K2Mo3As4O20 (C2/c): theory against experiment

Volume. Calculations give 14.98 Å³/atom with r²SCAN. Measurements give 14.80 Å³/atom (293 K, diffraction).